Within LDA, Sc2AlN3 [Immm, no. 71] is found to have a V/N of 10.0 Å³/atom.
Pb3SnTi2O9 [Pmm2, no. 25] ((010) in-plane biaxial strain of +1.2%) was studied in PBE, where its V/N equals 14.8 Å³/atom.
HfZrO4 [Cmmm] was studied in r2SCAN (remark: without LO-TO splitting), where its highest Γ-point phonon frequency equals 796 cm^-1.
Within PBEsol, Gd2TiN3 [Immm, no. 71] ((100) in-plane biaxial strain of +1%) is found to have a largest Ti–ligand distance in the first coordination shell of 2.382 Å and a strain perpendicular to the (100) plane of -0.582 %.
Within LDA, Ge2Si3 [Imm2] (+0.5% uniaxial strain along [001]) is found to have a calculated direct gap Eg,dir of 0.414 eV.
Within LDA, FeBNP [P-6m2, no. 187] (remark: not the ground state) is found to have a density of states within about 0.2 eV of the Fermi energy of 0.603 states/eV per atom, an average band velocity magnitude at EF of 2.788 10⁵ m/s, a spin polarization near EF of 36.61 % and a largest on-site spin moment of 1.032 Bohr magnetons.
Within PBE, Al8AsP3Sb4 [R3m, no. 160] (at 4.5 GPa) is found to have a calculated energy gap of 0.29 eV.
Within PBE, Na4AgCl5 [Immm, no. 71] (uniaxially strained by -1% along [010]) is found to have a CBM effective mass of 0.45 m0.
Within PET-OMAD-S (machine-learned potential), SiO2 [P6222] (+1.2% biaxial strain in the (0001) plane) is found to have a V/N of 14.0 Å³/atom. In experiments on unstrained SiO2 (P6222), the volume is 13.23 Å³/atom (diffraction).
Within r2SCAN, SnSi4C2Ge3 [Cm, no. 8] is found to have a calculated energy gap of 0.00 eV.
Within AM05, Sr2BiNbO6 [Pmm2, no. 25] (remark: doubtful: it includes the strain energy of another functional's geometry) is found to have a heat of formation of -2.32 eV/atom.
Pb2HfNbO6 [P4/mmm, no. 123] (uniaxially strained by -1% along [100]) was studied in LDA, where its c lattice constant equals 8.119 Å, its ρ_calc equals 9.858 g cm⁻³, its mean nearest-neighbour distance equals 2.172 Å, its minimum distance from Hf to its nearest neighbors equals 2.001 Å, its largest Hf–ligand distance in the first coordination shell equals 2.060 Å and its mean transverse strain ε_trans equals 0.234 %.
Mg2ZnO3 [P-3m1, no. 164] (+1% (11-20) biaxial strain, out-of-plane dimension fixed) was studied in PBEsol, where its CBM effective mass equals 0.30 m0.
Within PBEsol, MgZnSi2N4 [Pc, no. 7] (uniaxially strained by +2.4% along [010]) is found to have an a-axis lattice constant of 5.006 Å, a unit cell dimension b of 5.390 Å, a c lattice constant of 8.041 Å, a ρ_calc of 3.943 g cm⁻³, a mean nearest-neighbour distance of 1.828 Å and a minimum distance from N to its nearest neighbors of 1.744 Å.
Within PBE, Li2GaAlO4 [Pc, no. 7] ((001) in-plane biaxial strain of +3%) is found to have a calculated direct gap Eg,dir of 3.989 eV.
Within PBE, YMo4N5 [P4/mmm] (remark: doubtful: it includes the strain energy of another functional's geometry) is found to have a heat of formation of -0.19 eV/atom.
Within rev-vdW-DF2, Ga2ScB3As6 [P3m1, no. 156] is found to have a V/N of 17.1 Å³/atom.
Within PET-OMat-S (machine-learned potential), Li2Sb2O3Te3 [R3] (-1% uniaxial strain along [0001]) is found to have a strain energy Es of 0.418 meV atom⁻¹ and a uniaxial stress σ (positive in tension) of -0.623 GPa.
BaLu2V2O7 [Imm2, no. 44] was studied in PBE+U, where its a-axis lattice constant equals 3.846 Å, its unit cell dimension b equals 19.51 Å and its c lattice constant equals 4.091 Å.
Fe5Co4Ni [R-3m, no. 166] (+2.25% (0001) biaxial strain, out-of-plane dimension fixed) was studied in PBEsol (remark: doubtful: the average over energy may be far from the value at the Fermi level itself, and can even change the other way), where its density of states within about 0.2 eV of the Fermi energy equals 1.024 states/eV per atom and its spin polarization near EF equals -70.18 %.
zincblende CdO was studied in PBEsol0, where its calculated energy gap equals 1.59 eV. As measured, CdO (Fm-3m) has an optical gap of 2.5 eV.
Within PBE+U, MnCr4O7 [Cc, no. 9] is found to have a calculated gap between occupied and unoccupied bands at the sampled k-points (may overestimate the band gap, reported as 0 below 0.1 eV) of 1.07 eV.
SiC [P3m1] was studied in r2SCAN, where its stiffness matrix element C33 equals 561.4 GPa, its stiffness matrix element C44 equals 134.8 GPa, its isotropic Poisson ratio (VRH) equals 0.167, its polycrystalline P-wave velocity equals 12.14 km/s, its aggregate shear-wave velocity VS equals 7.677 km/s and its θD from elastic constants equals 1143 K. As measured, SiC (3C, F-43m) has a Debye temperature of 1200 K (quoted as acoustic-phonon Debye temperature, approximate). As measured, SiC (phase not stated) has a Poisson's ratio of 0.19 (298 K), a longitudinal speed of sound of 11400 m/s and a transverse speed of sound of 7485 m/s (ceramic).
Ni11Ge2Te4 [P4mm, no. 99] (at 2 GPa) was studied in rVV10, where its V/N equals 15.6 Å³/atom.